Simulation summary

| Compound | Symmetry | measured | Method | Remark | Result |
|---|---|---|---|---|---|
| Rb2CN2 | C2/m | - | HSE06 | - | calculated least direct gap 4.17 eV; calculated band gap with spin-orbit coupling 4.17 eV |
| La4O4SeS2 | Amm2, no. 38 | - | HSE06 | - | calculated least direct gap 3.17 eV |
| HAsO3 | P21/c | - | HSE06 | - | calculated least direct gap 6.07 eV; calculated band gap with spin-orbit coupling 5.99 eV; density 3.05 g/cm³; energy above competing phases 11 meV/atom |
| PbSnO3 (lead metastannate) | I4/m, no. 87 | PbSnO3 (Fd-3m): band gap 2.8 eV (powder, UV-vis diffuse reflectance) | HSE06 | - | calculated least direct gap 3.01 eV |
| Ca2CdP2 | Cmc2_1, no. 36 | optical gap 1.98 eV (at an unstated temperature, by optical measurements) | HSE06 | - | calculated least direct gap 2.03 eV; calculated band gap with spin-orbit coupling 2.02 eV; density 3.54 g/cm³; energy above competing phases -43 meV/atom |
| HoAuSeS | P3m1, no. 156 | - | HSE06 | 4f levels left out | calculated least direct gap 1.70 eV |
| LaV3O9 | C222_1, no. 20 | - | HSE06 | - | calculated least direct gap 4.27 eV |
| Li4Cr3Ti3Nb2O16 | Cm | - | r2SCAN+U | - | calculated least direct gap 0.96 eV |
| PbC2O4 (lead(II) oxalate) | P-1, no. 2 | - | HSE06 | - | calculated least direct gap 4.18 eV |
| RbCd2Cl5 | Cmcm, no. 63 | - | HSE06 | - | calculated least direct gap 5.04 eV |
| CdP4 (cadmium tetraphosphide) | P2_1/c, no. 14 | band gap 0.91 eV | HSE06 | - | calculated least direct gap 1.12 eV |
| CuMgInTe3 | Cm, no. 8 | - | HSE06 | - | calculated least direct gap 1.37 eV; calculated band gap with spin-orbit coupling 1.18 eV |
| Ag2HgSnSeS3 | Cm, no. 8 | - | HSE06 | - | calculated least direct gap 0.83 eV; density 5.73 g/cm³; energy above competing phases 6 meV/atom |
| ZnIn2GeN4 | I-42m, no. 121 | - | HSE06 | - | calculated least direct gap 1.54 eV; calculated band gap with spin-orbit coupling 1.53 eV |
| CaMoO4 (calcium molybdenum oxide) | I4_1/amd, no. 141 | CaMoO4 (tetragonal scheelite, I41/a): band gap 3.79 eV (powder, UV-vis diffuse reflectance), band gap 4.5 eV (single crystal, optical absorption) | HSE06 | - | calculated least direct gap 5.27 eV; calculated band gap with spin-orbit coupling 5.27 eV |
| Ca2(CN2)F2 | P-3m1, no. 164 | - | HSE06 | - | calculated least direct gap 5.35 eV; density 2.63 g/cm³; energy above competing phases 10 meV/atom |
| AgZnInTe3 | Cm, no. 8 | - | HSEsol | - | calculated least direct gap 0.98 eV; calculated band gap with spin-orbit coupling 0.82 eV; density 5.97 g/cm³; energy above competing phases 14 meV/atom |
| SrWN3 | P1 | - | HSE06 | - | calculated least direct gap 2.25 eV |
| CuHgInTe3 | C222_1, no. 20 | - | HSE06+D3 | - | calculated least direct gap 0.81 eV; calculated band gap with spin-orbit coupling 0.55 eV; density 6.93 g/cm³; energy above competing phases 2 meV/atom |
| BiRuTe | P21/c | - | r2SCAN+rVV10 | - | calculated least direct gap 0.71 eV |
| Rb2CdSiSe4 | I-42m, no. 121 | - | HSE06 | - | calculated least direct gap 3.37 eV |
| BeGeN2 | Pna2_1, no. 33 | BeGeN2 (Pmc21): band gap 4.9 eV (powder, diffuse reflectance) | HSE06 | - | calculated least direct gap 5.10 eV; density 4.99 g/cm³; energy above competing phases -150 meV/atom |
| In2GeSe | I-42d | - | HSE06 | - | calculated least direct gap 0.42 eV; calculated band gap with spin-orbit coupling 0.32 eV |
| K3V3O8 | P-3m1, no. 164 | - | HSE06 | - | calculated least direct gap 2.75 eV |